First-principles data

GaAlAsSb [Pmm2], Ge(Ga) defect, 1-in-8 replacement | r2SCAN meta-GGA | unit cell dimension a: 4.168 Å | lattice parameter b: 4.241 Å | length of lattice vector c: 5.912 Å | ⟨d⟩ from the doped site to its 4 NNs: 2.613 Å | volume change per atom: 0.735 %
alpha-quartz SiO2 [P3121] | BKS (force field) | volume per atom: 12.7 Å³/atom; vs experimental value: volume 12.62 Å³/atom (diffraction)
SnBiSbTe4, neutral Bi-on-Sb antisite in a sheet, 28-atom cell | PBE+D3(BJ) | ionization potential: 4.92 eV
HfTi3S8 [Cmmm] | GGA-PBE | formation energy from the elements: -1.23 eV per atom
ScGa2AlO6 [R3] | PBE+rVV10L (remark: doubtful: it includes the strain energy of another functional's geometry) | excess enthalpy over a mechanical mixture of R3 Ga3AlO6 and R3 Sc3AlO6: 13.34 meV atom⁻¹
MnBi2Te4 [R-3m] | r2SCAN meta-GGA | largest local magnetic moment (spin contribution): 4.343 μ_B; vs experimental value: ordered moment 4.04 μB (for Mn, 10 K, neutron powder diffraction)
ScSbSe2Te [R3m] | DFT-LDA | formation energy from the elements: -0.96 eV per atom
Sr2AlIn3S8 [Pm] | GGA-PBE | excess enthalpy over a mechanical mixture of Cccm SrIn2S4 and Cccm SrAl2S4: 8.472 meV atom⁻¹
GeSi2N4 [Imma], C(N) defect (next to 1 Ge and 3 Si), 1-in-16 replacement | PBE+D3 (remark: doubtful: it includes the strain energy of another functional's geometry) | substitution energy: 3.74 eV
Co, (111) film, around 10 angstroms thick, outermost cobalt swapped out for iron | DFT-LDA | magnetic moment: 1.78 μ_B/atom
PdSe [P63/mmc] | GGA-PBE (remark: doubtful: it includes the strain energy of another functional's geometry) | formation energy from the elements: -0.22 eV per atom
B1 TiC | MACE-MPA-0 (machine-learned potential) | formation energy from the elements: -0.88 eV per atom; vs experimental value: formation enthalpy -184.1 kJ/mol, or -0.954 eV/atom (298.15 K, oxygen bomb calorimetry)
SrCuO2 [Cmcm] | GGA-PBE | formation energy from the elements: -1.72 eV per atom
ZrTi3Si8 [Cm], Si(Ti)⁰ defect (site 1 of 2), 24-atom supercell, referenced to the pure elements | GGA-PBE (remark: doubtful: it includes the strain energy of another functional's geometry) | defect formation energy: 4.39 eV
NbS2 [P42/mnm], (100) surface, 15.0 Å film | DFT-LDA | work function φ: 5.72 eV
SnSSe [P3m1], sheet, 2-layer | DFT-LDA | EA: 5.67 eV
tetragonal CsAuI3 | DFT-LDA | calculated electronic gap between occupied and empty levels: 0.080 eV
FeB-type TiSi(100) surface, 12.9 Å thick film | GGA-PBE | work function φ: 2.94 eV
TiO2, (001) film, about 14 Å thick, with Se for the outermost O | HSE06 hybrid DFT | calculated E_gap: 2.64 eV
ZrNb3(100) surface [Cmmm], 11.5 Å thick film | rev-vdW-DF2 | work function φ: 3.75 eV
FeCo5(11-20) surface [P-6m2], 6.1 Å thick film | GGA-PBEsol | mean nearest-neighbour distance: 2.373 Å | slab thickness between the outermost nuclei: 4.948 Å | shortest nearest-neighbor distance: 2.354 Å
Ge2SSe [Pmc21] | DFT-LDA | calculated E_g (direct): 1.031 eV; vs experimental value: Ge2SSe (alloy, Pnma): smallest direct gap 1.38 eV (polarised absorption and photoreflectance)
orthorhombic CaCl2 [Pnnm], (001) surface, 8.2 Å film | HSE06 hybrid DFT | calculated E_g (direct): 6.375 eV; vs experimental value: bulk CaCl2 (Pnnm): band gap 10.5 eV (single crystal, XPS and quantum yield)
SnGe3 [P63mc], Ga(Ge) defect (next to 3 Ge and 1 Sn), with 16.7% gallium | r2SCAN meta-GGA | unit cell dimension a: 4.147 Å | length of lattice vector c: 13.86 Å | ⟨d⟩ from the doped site to its 4 NNs: 2.545 Å | volume change per atom: -0.061 %
NbMoSe3S [P3m1] | PBE+rVV10L | DOS within ~0.4 eV of E_F: 0.415 states/eV per atom
HfTa2C3 [P-3m1], N(C) defect (next to 3 Hf and 3 Ta), 1-in-12 replacement | GGA-PBEsol | DOS within ~0.4 eV of E_F: 0.285 states/eV per atom
LiAlO2 [P41212], (001) surface, 6.3 Å film | WC (remark: doubtful: it includes the strain energy of another functional's geometry) | γ_surf: 1.61 J/m2
BaSr2O3 [P-3m1], V(Sr)⁰ defect, 24-atom supercell, referenced to the pure elements | GGA-PBE (remark: doubtful: it includes the strain energy of another functional's geometry) | defect formation energy: 7.04 eV
SnSi2(110) surface [I41/amd], 7.0 Å thick film | DFT-LDA | DOS within ~0.2 eV of E_F: 0.414 states/eV per atom
Hf3CN2 [C2/m], V(C)⁰ defect, periodic cell with 30 atoms | r2SCAN meta-GGA | DOS within ~0.4 eV of E_F: 0.260 states/eV per atom
monoclinic GaAlO3(100) surface, 11.7 Å thick film | GGA-PBE | ionization potential: 6.81 eV
AsP [C2], sheet, 2-layer | HSEsol | calculated E_gap: 0.79 eV; vs experimental value: bulk P0.5As0.5 (alloy, Cmce): band gap 0.26 eV (absorption edge from polarised infrared reflection)